Relaxed structures from a DFT study of interstitial Mn in SiC (F-43m)

They can include metastable forms, forms that only their symmetry keeps from distorting, and reference structures, such as a clean host or a free molecule. Many lattices were held, and may come from another functional.

A supercell with the defect (32 C, 1 Mn and 32 Si atoms, charge +1), relaxed in r2SCAN:
65
Lattice="0 8.7081 0 -8.7081 0 0 0 0 8.7081" pbc="T T T"
Si -2.176 2.184 0.008
Si -0.007 4.353 0.008
Si -6.523 6.531 0.008
Si -4.354 8.7 0.008
Si -6.424 2.283 0.107
Si -0.106 8.601 0.106
C -7.619 1.088 1.095
C -3.265 1.088 1.09
C -5.391 3.316 1.14
C -1.091 3.268 1.092
C -7.619 5.442 1.09
C -3.265 5.442 1.093
C -5.439 7.616 1.092
C -1.139 7.568 1.14
Si -2.196 0.003 2.197
Si -4.334 2.174 2.197
Si -0.007 2.184 2.177
Si -6.534 4.373 2.197
Si -2.177 4.354 2.178
Si -8.705 6.511 2.197
Si -4.353 6.53 2.178
Si -6.523 8.7 2.177
C -5.44 1.088 3.266
C -1.09 1.088 3.266
C -7.619 3.267 3.266
C -3.265 3.27 3.266
C -5.438 5.442 3.266
C -1.093 5.442 3.266
C -7.619 7.618 3.266
C -3.265 7.615 3.266
Si -4.334 0.003 4.335
Si -2.196 2.174 4.335
Si -8.705 4.373 4.335
Si -6.534 6.511 4.335
Si -6.523 2.184 4.355
Si -4.353 4.354 4.354
Si -2.177 6.53 4.354
Si -0.007 8.7 4.355
C -7.619 1.088 5.437
C -3.265 1.088 5.441
C -5.439 3.268 5.44
C -1.139 3.316 5.392
C -7.619 5.442 5.441
C -3.265 5.442 5.438
C -5.391 7.568 5.392
C -1.091 7.616 5.44
Si -0.106 2.283 6.425
Si -6.424 8.601 6.425
Si -4.354 2.184 6.524
Si -6.523 4.353 6.524
Si -2.196 4.373 6.534
Si -4.334 6.511 6.534
Si -0.007 6.531 6.524
Si -2.176 8.7 6.524
Mn -7.619 1.088 7.62
C -5.436 1.088 7.62
C -1.094 1.088 7.62
C -7.619 3.271 7.62
C -3.265 3.267 7.62
C -5.44 5.442 7.62
C -1.09 5.442 7.62
C -7.619 7.613 7.62
C -3.265 7.618 7.62
Si -4.334 4.373 8.705
Si -2.196 6.511 8.705

A supercell with the defect (108 C, 1 Mn and 108 Si atoms, charge +1), relaxed in r2SCAN:
217
Lattice="0 13.0622 0 -13.0622 0 0 0 0 13.0622" pbc="T T T"
Si -4.357 -0.001 0.001
Si -6.528 2.178 0.001
Si -2.181 2.186 0.009
Si -4.357 4.358 0.002
Si -0.009 4.358 0.009
Si -10.884 6.534 0.001
Si -6.525 6.537 0.001
Si -2.18 6.535 0.002
Si -8.704 8.705 0.002
Si -4.36 8.703 0.001
Si -0.001 8.706 0.001
Si -10.876 10.881 0.009
Si -6.528 10.882 0.002
Si -8.704 13.053 0.009
Si -10.776 2.286 0.109
Si -0.108 12.954 0.109
C -11.973 1.089 1.097
C -7.617 1.089 1.091
C -3.268 1.088 1.091
C -9.74 3.322 1.144
C -5.443 3.267 1.09
C -1.093 3.269 1.093
C -11.973 5.445 1.091
C -3.267 5.444 1.09
C -7.608 5.454 1.093
C -9.795 7.619 1.09
C -5.443 7.62 1.091
C -1.09 7.62 1.09
C -11.974 9.795 1.091
C -7.618 9.795 1.09
C -3.277 9.785 1.094
C -1.145 11.918 1.145
C -9.793 11.97 1.093
C -5.442 11.973 1.09
Si -2.205 0.003 2.206
Si -8.679 2.174 2.205
Si -4.357 2.18 2.18
Si -0.009 2.186 2.181
Si -10.888 4.383 2.205
Si -6.525 4.358 2.181
Si -2.181 4.359 2.181
Si -8.704 6.537 2.181
Si -4.355 6.532 2.179
Si -0.002 6.535 2.181
Si -10.882 8.705 2.18
Si -6.53 8.708 2.179
Si -2.181 8.702 2.181
Si -13.059 10.857 2.206
Si -8.703 10.881 2.181
Si -4.36 10.881 2.181
Si -10.876 13.054 2.181
Si -6.528 13.06 2.181
C -9.794 1.089 3.268
C -5.443 1.089 3.268
C -1.091 1.088 3.268
C -11.973 3.268 3.268
C -7.608 3.271 3.277
C -3.267 3.267 3.267
C -5.441 5.445 3.268
C -1.09 5.444 3.267
C -9.792 5.454 3.277
C -11.974 7.62 3.268
C -7.618 7.621 3.268
C -3.267 7.618 3.268
C -9.796 9.795 3.267
C -5.444 9.795 3.268
C -1.093 9.785 3.277
C -11.974 11.971 3.268
C -7.618 11.973 3.267
C -3.277 11.969 3.277
Si -4.36 -0.001 4.36
Si -0.001 -0.001 4.357
Si -10.884 2.178 4.357
Si -6.525 2.178 4.36
Si -2.18 2.18 4.357
Si -8.704 4.358 4.36
Si -4.355 4.356 4.355
Si -0.002 4.358 4.357
Si -10.884 6.537 4.36
Si -6.53 6.533 4.355
Si -2.179 6.532 4.355
Si -8.706 8.707 4.355
Si -4.355 8.707 4.355
Si -0.001 8.703 4.36
Si -10.882 10.882 4.357
Si -6.53 10.883 4.355
Si -2.181 10.881 4.36
Si -8.704 13.06 4.357
C -11.974 1.089 5.443
C -7.617 1.089 5.443
C -3.268 1.089 5.443
C -9.795 3.267 5.442
C -5.443 3.268 5.443
C -1.09 3.267 5.443
C -11.973 5.445 5.443
C -7.618 5.445 5.444
C -3.267 5.445 5.441
C -9.795 7.62 5.443
C -5.443 7.62 5.443
C -1.091 7.62 5.443
C -11.974 9.794 5.443
C -7.618 9.795 5.441
C -3.267 9.795 5.444
C -9.795 11.973 5.443
C -5.443 11.972 5.443
C -1.09 11.973 5.442
Si -10.884 -0.001 6.528
Si -6.525 -0.001 6.525
Si -8.704 2.18 6.528
Si -4.359 2.178 6.525
Si -0.001 2.178 6.528
Si -10.882 4.358 6.528
Si -6.53 4.356 6.53
Si -2.181 4.358 6.525
Si -8.706 6.532 6.53
Si -4.355 6.533 6.53
Si -0.001 6.537 6.525
Si -10.884 8.703 6.525
Si -6.53 8.707 6.53
Si -2.179 8.708 6.53
Si -8.704 10.882 6.525
Si -4.355 10.883 6.53
Si -0.002 10.882 6.528
Si -2.18 13.06 6.528
C -9.794 1.088 7.618
C -5.442 1.089 7.617
C -1.091 1.089 7.617
C -11.974 3.268 7.618
C -7.618 3.267 7.618
C -3.277 3.271 7.608
C -9.796 5.444 7.618
C -5.444 5.445 7.618
C -1.093 5.454 7.608
C -11.973 7.62 7.617
C -7.618 7.618 7.618
C -3.267 7.621 7.618
C -9.792 9.785 7.608
C -5.441 9.795 7.618
C -1.09 9.795 7.618
C -11.973 11.971 7.617
C -7.608 11.969 7.608
C -3.267 11.973 7.618
Si -8.679 0.003 8.679
Si -10.876 2.186 8.704
Si -6.528 2.18 8.704
Si -2.205 2.174 8.679
Si -13.059 4.383 8.679
Si -8.703 4.359 8.704
Si -4.36 4.358 8.704
Si -10.882 6.535 8.704
Si -6.53 6.532 8.706
Si -2.181 6.537 8.704
Si -8.704 8.703 8.704
Si -4.355 8.707 8.706
Si -0.002 8.705 8.704
Si -10.888 10.857 8.679
Si -6.525 10.882 8.704
Si -2.181 10.881 8.704
Si -4.357 13.06 8.704
Si -0.009 13.053 8.704
C -1.144 3.322 9.74
C -9.74 11.918 9.74
C -11.974 1.088 9.789
C -7.617 1.088 9.794
C -3.268 1.089 9.794
C -9.793 3.269 9.793
C -5.442 3.267 9.796
C -11.974 5.445 9.794
C -7.618 5.444 9.796
C -3.277 5.454 9.792
C -9.795 7.62 9.796
C -5.443 7.62 9.795
C -1.09 7.619 9.796
C -11.973 9.795 9.794
C -7.608 9.785 9.792
C -3.267 9.795 9.796
C -5.443 11.973 9.796
C -1.093 11.97 9.793
Si -0.109 2.286 10.777
Si -10.776 12.953 10.777
Si -6.528 -0.001 10.884
Si -8.704 2.186 10.876
Si -4.357 2.178 10.884
Si -10.876 4.359 10.876
Si -6.528 4.358 10.883
Si -2.205 4.383 10.888
Si -8.704 6.535 10.883
Si -4.359 6.537 10.884
Si -0.001 6.534 10.884
Si -10.884 8.706 10.884
Si -6.525 8.703 10.884
Si -2.18 8.705 10.883
Si -8.679 10.857 10.888
Si -4.357 10.882 10.883
Si -0.009 10.881 10.876
Si -2.181 13.054 10.876
Mn -11.974 1.088 11.974
C -9.789 1.088 11.974
C -5.442 1.089 11.974
C -1.096 1.089 11.973
C -11.974 3.273 11.974
C -7.617 3.268 11.974
C -3.268 3.268 11.973
C -9.794 5.445 11.974
C -5.442 5.445 11.974
C -1.091 5.445 11.973
C -11.974 7.62 11.974
C -7.617 7.62 11.974
C -3.268 7.62 11.974
C -9.794 9.795 11.973
C -5.443 9.794 11.974
C -1.091 9.795 11.974
C -11.973 11.966 11.973
C -7.617 11.971 11.973
C -3.268 11.971 11.974
Si -8.679 4.383 13.059
Si -2.205 10.857 13.059

A supercell with the defect (32 C, 1 Mn and 32 Si atoms, charge +1), relaxed in HSE06 with r2SCAN's correction to the forces for the k-mesh:
65
Lattice="0 8.6873 0 -8.6873 0 0 0 0 8.6873" pbc="T T T"
Si -2.169 2.18 0.006
Si -0.005 4.344 0.005
Si -6.508 6.518 0.006
Si -4.343 8.683 0.005
Si -6.408 2.28 0.104
Si -0.105 8.582 0.106
C -7.602 1.085 1.088
C -3.258 1.086 1.088
C -5.379 3.309 1.139
C -1.089 3.26 1.089
C -7.602 5.429 1.088
C -3.258 5.429 1.091
C -1.138 7.549 1.139
C -5.427 7.599 1.089
Si -2.19 0.004 2.191
Si -4.323 2.17 2.191
Si -0.005 2.18 2.169
Si -2.17 4.345 2.171
Si -6.517 4.365 2.191
Si -8.683 6.497 2.191
Si -4.342 6.517 2.171
Si -6.508 8.682 2.169
C -5.429 1.085 3.259
C -1.087 1.086 3.259
C -7.602 3.258 3.259
C -3.258 3.262 3.258
C -5.425 5.429 3.258
C -1.091 5.429 3.259
C -7.602 7.6 3.259
C -3.258 7.596 3.259
Si -4.323 0.004 4.323
Si -6.507 2.18 4.344
Si -2.19 2.17 4.323
Si -4.342 4.346 4.342
Si -8.683 4.364 4.323
Si -6.517 6.497 4.323
Si -2.17 6.517 4.343
Si -0.005 8.683 4.344
C -7.601 1.086 5.428
C -3.258 1.085 5.43
C -5.427 3.26 5.427
C -1.138 3.309 5.379
C -7.602 5.429 5.43
C -3.258 5.429 5.426
C -5.379 7.549 5.379
C -1.089 7.599 5.428
Si -0.103 2.28 6.408
Si -6.408 8.584 6.408
Si -4.343 2.18 6.508
Si -6.507 4.344 6.508
Si -2.19 4.365 6.518
Si -4.323 6.497 6.518
Si -0.005 6.518 6.508
Si -2.169 8.682 6.508
Mn -7.601 1.086 7.601
C -5.428 1.086 7.602
C -1.088 1.085 7.603
C -7.601 3.26 7.602
C -3.258 3.258 7.602
C -5.429 5.429 7.602
C -1.087 5.429 7.602
C -7.602 7.6 7.603
C -3.258 7.6 7.602
Si -4.323 4.364 8.684
Si -2.19 6.497 8.684

A supercell with the defect (32 C, 1 Mn and 32 Si atoms, charge +1), relaxed in PBEsol with r2SCAN's correction to the forces for the k-mesh:
65
Lattice="0 8.7165 0 -8.7165 0 0 0 0 8.7165" pbc="T T T"
Si -2.174 2.188 0.005
Si -0.006 4.355 0.006
Si -6.529 6.543 0.005
Si -4.361 8.711 0.006
Si -6.427 2.289 0.11
Si -0.107 8.61 0.107
C -7.626 1.09 1.084
C -3.269 1.089 1.09
C -5.393 3.324 1.144
C -1.094 3.271 1.095
C -7.627 5.448 1.09
C -3.269 5.448 1.095
C -5.445 7.622 1.095
C -1.144 7.573 1.144
Si -2.197 0.006 2.198
Si -4.336 2.177 2.198
Si -0.005 2.188 2.174
Si -6.539 4.38 2.198
Si -2.178 4.36 2.179
Si -8.711 6.519 2.198
Si -4.356 6.539 2.179
Si -6.529 8.712 2.174
C -5.448 1.09 3.27
C -1.089 1.089 3.269
C -7.627 3.268 3.269
C -3.269 3.273 3.27
C -5.443 5.447 3.27
C -1.095 5.448 3.269
C -7.627 7.627 3.269
C -3.269 7.622 3.269
Si -4.336 0.006 4.336
Si -2.197 2.177 4.337
Si -8.711 4.381 4.336
Si -6.539 6.519 4.337
Si -6.53 2.186 4.361
Si -4.357 4.36 4.357
Si -2.178 6.539 4.357
Si -0.006 8.711 4.362
C -3.269 1.09 5.449
C -5.446 3.271 5.446
C -1.144 3.324 5.393
C -7.627 5.447 5.449
C -3.269 5.447 5.444
C -5.393 7.573 5.393
C -1.094 7.622 5.446
C -7.629 1.088 5.457
Si -0.11 2.289 6.428
Si -6.427 8.607 6.428
Si -4.361 2.186 6.531
Si -6.53 4.356 6.531
Si -2.197 4.38 6.54
Si -4.336 6.519 6.54
Si -0.005 6.543 6.529
Si -2.174 8.712 6.529
Mn -7.626 1.09 7.627
C -5.456 1.088 7.629
C -1.083 1.09 7.627
C -7.629 3.26 7.629
C -3.269 3.268 7.627
C -5.448 5.448 7.627
C -1.089 5.448 7.628
C -7.626 7.633 7.627
C -3.269 7.627 7.628
Si -4.336 4.381 8.711
Si -2.197 6.519 8.711
